[LAK] CsK2InCl6 [R3] (remark: doubtful: it includes the strain energy of another functional's geometry): formation energy per atom = -2.00 eV/atom
[PET-OMAD-S (machine-learned potential)] LiTl [Pm-3m]: formation energy per atom = -0.27 eV/atom [experimental value: formation enthalpy -53.6 kJ/mol (β-brass type, 298 K)]
[BLYP] Hf2CSe [No. 194]: formation energy per atom = -1.17 eV/atom
[r2SCAN] PbOsF6 [No. 148] (remark: doubtful: the run may have ended in a false, metastable or unconverged electronic or spin state): formation energy per atom = -2.11 eV/atom
[r2SCAN+rVV10] ordered Ge0.625Sn0.375 [No. 160]: formation energy per atom = 0.05 eV/atom
[r2SCAN] Cd3HgS3Te [No. 25]: formation energy per atom = -0.61 eV/atom
[RPA@r2SCAN] Ag3Ga2 [P-3m1] (remark: doubtful: it includes the strain energy of another functional's geometry): formation energy per atom = 0.08 eV/atom
[MACE-MPA-0 (machine-learned potential)] Na3Ca3P2Sb [P-62m]: formation energy per atom = -0.75 eV/atom
[MS1] L12 TiPd3 (remark: doubtful: it includes the strain energy of another functional's geometry): formation energy per atom = -0.74 eV/atom [experimental value: TiPd3 (P63/mmc): formation enthalpy -260 kJ/mol, or -0.674 eV per atom]
[r2SCAN] AlScZr2 [No. 25]: formation energy per atom = -0.20 eV/atom
[SevenNet-0 (machine-learned potential)] SrPdO3 [No. 182]: formation energy per atom = -1.42 eV/atom
[r2SCAN+rVV10] BeCu2GeSe2S2 [No. 5]: formation energy per atom = -0.54 eV/atom
[PBEsol+D3(BJ)] KRb3Mg4Bi4 [No. 107] (remark: doubtful: it includes the strain energy of another functional's geometry): formation energy per atom = -0.50 eV/atom
[HSE06] Na2PdH4 [No. 139]: formation energy per atom = -0.33 eV/atom
[HSE06] Zn3GaN4 [No. 215]: formation energy per atom = 0.54 eV/atom
[r2SCAN] Na5Al2 [No. 166]: formation energy per atom = 0.11 eV/atom